Calculated properties

Within PBEsol+D3(BJ), Ga3AlP2As2 (space group Amm2, #38) is found to have a calculated min. direct gap of 1.005 eV.
Measurements on unstrained HInO2 (Pmn21) find a volume of 9.80 Å³/atom (diffraction). HInO2 (space group Pmn2_1, #31) (-3.6% biaxial strain in the (001) plane) was studied in r2SCAN+D4, where its atomic volume equals 9.5 A^3/atom.